Computed values

Formula & Symmetry & System & Theory & Remark & Result & experiment \\
\hline
NiAs-type IrSn & - & 3 GPa & DFT-PBEsol & - & softest optical mode frequency at q = 0 (negative if unstable) 109.5 1/cm & - \\
In2S3 & R-3c & +0.5% biaxial strain in the (10-10) plane & DFT-r2SCAN & without LO-TO splitting & top zone-centre optical mode 338 1/cm & unstrained In2S3 (beta, I41/amd): highest zone-centre phonon = 368 cm⁻¹ (300 K, Raman) \\
BaH$_{3}$In$_{3}$Sn$_{3}$Sr$_{2}$ & R3, no. 146 & - & revM11 & - & theoretical bandgap energy 4.46 eV & - \\
Ag$_{4}$P$_{2}$Sr & R$\bar{3}$m, no. 166 & - & DFT-PBEsol & - & bulk modulus K 78 GPa & - \\
HfO$_{6}$Pb$_{2}$Sn & Imm2, no. 44 & - & mBJ & - & theoretical bandgap energy 2.69 eV & - \\
As$_{2}$HgSr$_{2}$ & Cmc2$_{1}$, no. 36 & - & DFT-HSE06 & - & volumetric mass density 6.034 g/cm^3; mean nearest-neighbor separation 2.888 Å; cell parameter a 4.462 Å; unit-cell parameter b 16.95 Å; lattice parameter c 7.649 Å; Hg–neighbour distance averaged over the 4 closest atoms 2.791 Å & - \\
AgS$_{2}$Y & P3m1, no. 156 & - & HSE06+BSE & - & real part of the complex refractive index at 589 nm with excitonic effects 2.785 & - \\
Co3PdMn4 & Im-3m & on the lattice of Co3NiMn4 & DFT-r2SCAN & - & mean nearest-neighbor separation 2.478 Å; avg. NN distance at the Pd site (8 neighbors) 2.478 Å & - \\
Mg2ZnO3 & I4/mmm & - & rigid-ion Morse (force field) & - & V/N 9.4 Å³ per atom & - \\
CuAu-type copper gallium sulfide & - & - & PET-OMAD-S+D3(BJ) (machine-learned potential) & - & softest optical mode frequency at q = 0 (negative if unstable) 79.98 1/cm & - \\
ordered Hg$_{0.25}$Zn$_{0.75}$Se & P$\bar{4}$3m, no. 215 & in the HgZn$_{3}$S$_{4}$ lattice & DFT-PBEsol & doubtful & average ε$_{∞}$ 8.341; orientationally averaged refractive index in the long-wavelength limit 2.888 & - \\
Ca4S3Se & P4/mmm & at 1.5 GPa & DFT-HSE06 & - & theoretical bandgap energy 3.17 eV & - \\
antiperovskite BrK$_{3}$O & - & - & WC & - & CBM effective mass 0.36 m₀ & - \\
CdKNaTe$_{2}$ & I$\bar{4}$m2, no. 119 & - & WC & - & CBM effective mass 0.14 m₀ & - \\
AsGa$_{3}$P$_{2}$ & P3m1, no. 156 & biaxial ε$_{∥}$ = +1.5%, (0001) plane & DFT-PBEsol & - & V/N 21.4 Å³ per atom & - \\
L12 Fe3Ga & Pm-3m & +2% biaxial strain in the (001) plane, other dimensions held & vdW-DF2 & - & magnetic moment 1.75 Bohr magnetons per atom & - \\